Tl2S (R3): calculated and measured properties

Lattice constant c
- calculated, r2SCANh: 19 Å
- calculated, PBE+D3: 18.08 Å
- calculated, r2SCAN: 18.78 Å
- calculated, PBEsol: 17.95 Å
- calculated, r2SCAN+rVV10: 18.18 Å
- calculated, rev-vdW-DF2: 18.26 Å
- calculated, rVV10: 18.14 Å
- calculated, vdW-DF3-opt2: 18.15 Å
- calculated, vdW-DF-cx: 17.91 Å
- calculated, PBE: 19.32 Å
- calculated, revPBE+D3: 18 Å
- calculated, LDA: 17.48 Å
- calculated, optB88-vdW: 18.32 Å
- calculated, r2SCAN+D3: 18.32 Å
- expt.: 18.175 Å (carlinite)
- expt.: 18.17 Å (distorted anti-CdI2 type, synthetic)
- expt.: 18.19 Å (diffraction)

Band gap
- calculated, r2SCAN: 1.07 eV
- calculated, PBEsol: 0.79 eV
- calculated, HLE17, on the r2SCAN+rVV10 structure: 1.48 eV
- calculated, an optimally tuned hybrid with spin-orbit coupling, on the r2SCAN+rVV10 structure: 1.22 eV
- calculated, HSE06: 1.20 eV
- calculated, LDA: 0.72 eV
- calculated, G0W0@PBE, on the r2SCAN+rVV10 structure: 1.42 eV
- calculated, HSE06, on the r2SCAN+rVV10 structure: 1.35 eV
- calculated, PBE: 0.63 eV
- calculated, r2SCAN+D3: 1.15 eV
- calculated, evGW0, on the r2SCAN+rVV10 structure: 1.61 eV
- calculated, r2SCANh, on the r2SCAN+rVV10 structure: 1.56 eV
- calculated, HSEsol: 1.15 eV
- calculated, BEEF-vdW: 0.56 eV
- expt.: 1.12 eV (anti-CdI2-type superstructure, optical absorption)